{"formula": "La₂ScHfPt₂", "sg": "No. 72", "xc": "r2SCAN", "principal EFG component Vzz at the La site [×10²¹ V/m²]": 1.70, "electric field gradient asymmetry η at the lanthanum nucleus": 0.54, "magnitude of e²qQ/h at the La site [MHz]": 8.47, "highest zero-field quadrupole resonance frequency of the La nuclei [MHz]": 1.76}
{"formula": "tetragonal InGaSb₂(100) [zincblende (110)]/spinel MgSc₂S₄(110) interface", "xc": "r²SCAN+rVV10 with HSE06 band edges", "valence band offset (InGaSb₂ relative to MgSc₂S₄) [eV]": 2.57, "conduction band offset (InGaSb₂ relative to MgSc₂S₄) [eV]": 0.05}
{"formula": "SrZrPt", "sg": "No. 129", "xc": "r2SCAN", "principal EFG component Vzz at the Pt site [×10²¹ V/m²]": -17.3, "electric field gradient asymmetry η at the platinum nucleus": 0.00}
{"formula": "Ga₂Al₂As₂O₉", "sg": "No. 55", "case": "at T = 600 K", "xc": "r2SCAN", "c-axis phonon thermal conductivity kph [W m-1 K-1]": 4.7}
{"formula": "Sr5MgZn2", "sg": "I4/mcm", "xc": "r2SCAN", "magnetic moment per atom [μB per atom]": 0.00}
{"formula": "Fd-3m Si(111) on Pnma SrCaGe(100)", "xc": "r²SCAN+rVV10", "interface separation energy [J/m^2]": 1.42, "dipole-induced potential shift at the interface [eV]": 2.54}
{"formula": "CsMnTe₂", "sg": "No. 12", "xc": "r²SCAN with spin–orbit coupling", "Mn orbital magnetic moment (spin quantization axis along b) [μ_B]": 0.045, "mL(Mn) with the spin axis along [0.27 −0.01 1] [μ_B]": 0.044}
{"formula": "CsOsCl₆", "sg": "No. 166", "xc": "r²SCAN+rVV10", "magnitude of e²qQ/h at the Os site [MHz]": 24.1, "highest zero-field quadrupole resonance frequency of the Os nuclei [MHz]": 12.1}
{"formula": "rhombohedral GeSb₂Te₄(0001)/orthorhombic CaBr₂(100) interface", "xc": "r²SCAN+rVV10 with HSE06 band edges", "remark": "this method missed its lab check", "conduction band offset (GeSb₂Te₄ relative to CaBr₂) [eV]": -1.81}
{"formula": "niobium iron antimonide half-Heusler", "xc": "revTPSS", "unit-cell parameter a [Å]": 5.891, "experiment": "a = 5.949 Å (polycrystal, 95.1% dense, X-ray diffraction)"}
{"formula": "YCr₂O₆", "sg": "No. 162", "xc": "HSE06", "theoretical E_gap [eV]": 0.96}
{"formula": "BaPt₃Au₂", "sg": "No. 191", "xc": "r2SCAN", "principal EFG component Vzz at the Pt site [×10²¹ V/m²]": 21.2, "electric field gradient asymmetry η at the platinum nucleus": 0.78}
{"formula": "Rb2Pd3Se4", "sg": "Fddd", "case": "Ba on Rb's site", "xc": "DD-RSH-CAM", "remark": "further charges may be stable", "trap level Et − Ev (0/+) [eV]": 1.78, "trap depth Ec − Et (0/+) [eV]": 0.28}
{"formula": "sinoite (disilicon dinitride oxide)", "xc": "r2SCAN", "powder SHG coefficient [pm/V]": 0.75, "d_max for E(2ω) ∥ E(ω) [pm/V]": 1.05, "Miller coefficient [pm/V]": 0.069}
{"formula": "Ni5Rh4Cu", "sg": "C2/m", "xc": "r²SCAN with spin–orbit coupling", "mL(Cu) with the spin axis along [0.36 0 1] [μ_B]": 0.006, "Cu orbital magnetic moment (spin quantization axis along b) [μ_B]": 0.005}
{"formula": "Mg₈Ir₂Pd", "sg": "No. 71", "xc": "r2SCAN", "principal EFG component Vzz at the Ir site [×10²¹ V/m²]": -4.92, "electric field gradient asymmetry η at the iridium nucleus": 0.60, "magnitude of e²qQ/h at the Ir site [MHz]": 97.1, "highest zero-field quadrupole resonance frequency of the Ir nuclei [MHz]": 51.4}
{"formula": "LaPtSb", "sg": "No. 194", "xc": "r²SCAN+rVV10", "principal EFG component Vzz at the Pt site [×10²¹ V/m²]": 37.2, "electric field gradient asymmetry η at the platinum nucleus": 0.00}
{"formula": "K₂FeIrO₆", "sg": "No. 225", "case": "Mössbauer hyperfine parameters of 193Ir", "xc": "r2SCAN", "nuclear quadrupole splitting of Ir [mm/s]": -0.42, "principal EFG component Vzz at the Ir site [×10²¹ V/m²]": -2.74, "electric field gradient asymmetry η at the iridium nucleus": 0.00}
{"formula": "AlPS₄ (aluminum thiophosphate)", "sg": "No. 112", "case": "S vacancy (VS)", "xc": "r²SCAN+rVV10 with HSE06 band edges", "trap level Et − Ev (0/+) [eV]": 0.66, "trap depth Ec − Et (2-/0) [eV]": 0.97}
{"formula": "Ba₆PtAu₂O", "sg": "No. 14", "case": "Mössbauer hyperfine parameters of 197Au", "xc": "r2SCAN", "nuclear quadrupole splitting of Au [mm/s]": 1.02, "principal EFG component Vzz at the Au site [×10²¹ V/m²]": 9.40, "electric field gradient asymmetry η at the gold nucleus": 0.35}
{"formula": "cubic Si(111)/CaFe2O4-type SrY₂O₄(001) junction", "xc": "r²SCAN+rVV10", "interface separation energy [J/m^2]": 1.64, "dipole-induced potential shift at the interface [eV]": 1.51}
{"formula": "alpha-zinc pyrovanadate", "sg": "No. 15", "case": "Mo substitutional on vanadium (Mo(V)), in the growth limit that most favours this defect", "xc": "r²SCAN with HSE06 band edges", "remark": "further charges may be stable", "energy of formation for net charge +1 with the electron chemical potential at the VBM [eV]": -2.45, "energy of formation for net charge 0 with the electron chemical potential at the VBM [eV]": 0.71}
{"formula": "ordered InAs₀.₇₅P₀.₂₅", "sg": "No. 215", "case": "As on the In site (AsIn)", "xc": "HSE06", "remark": "further charges may be stable", "trap level Et − Ev (+/2+) [eV]": 0.42, "trap depth Ec − Et (+/2+) [eV]": 0.24}
{"formula": "Mn₃Si (trimanganese silicide)", "sg": "No. 139", "xc": "r2SCAN", "θCW [K]": -221}
{"formula": "K₃AuI", "sg": "No. 11", "case": "Mössbauer hyperfine parameters of 197Au", "xc": "r²SCAN+rVV10", "nuclear quadrupole splitting of Au [mm/s]": 1.70, "principal EFG component Vzz at the Au site [×10²¹ V/m²]": 15.4, "electric field gradient asymmetry η at the gold nucleus": 0.49}
{"formula": "Ca₅Sn₂As", "sg": "No. 140", "xc": "r2SCAN", "heat of formation [eV/atom]": -0.87}
{"formula": "LiH₃As₂O₇", "sg": "No. 12", "case": "hole transport", "xc": "HSE06 with spin–orbit coupling", "remark": "The holes are so heavy that they may hop rather than move in bands, which the calculation assumes", "Seebeck coefficient α for a doping density of 1e+18/cm³ at 300 K [uV/K]": 728, "Seebeck coefficient α for a doping density of 1e+19/cm³ at 300 K [uV/K]": 530, "Seebeck coefficient α for a doping density of 1e+20/cm³ at 300 K [uV/K]": 333, "Seebeck coefficient α for a doping density of 1e+21/cm³ at 300 K [uV/K]": 151}
{"formula": "C15 ScNi₂(111) on a trigonal CaMg₂Bi₂(0001) substrate", "xc": "r²SCAN+rVV10 with HSE06 band edges", "remark": "this method failed a lab check: a barrier's change between two metals on one substrate", "Schottky barrier Φp [eV]": -0.04}
{"formula": "Ca₅MnBr₁₂", "sg": "No. 12", "xc": "r²SCAN with spin–orbit coupling", "mL(Mn) with the spin axis along [−0.35 0 1] [μ_B]": 0.013, "mL(Mn) with the spin axis along [1 0 0.01] [μ_B]": 0.012}
{"formula": "Fe₂GeO₅", "sg": "No. 63", "xc": "r2SCAN", "mean-field transition temperature TMF [K]": 565, "θCW [K]": -641, "energy width of the spin-wave spectrum [meV]": 63, "highest magnon speed [km s⁻¹]": 30, "lowest magnon velocity [km s⁻¹]": 4.2}
{"formula": "AgIn₅Se₈", "sg": "No. 111", "xc": "HSE06 with spin–orbit coupling", "intrinsic σ/τ at 600 K [×10¹⁸ per Ω m s]": 0.00010}
{"formula": "La₅Ge₆", "sg": "No. 65", "xc": "r2SCAN", "volume [Å³/atom]": 26.2}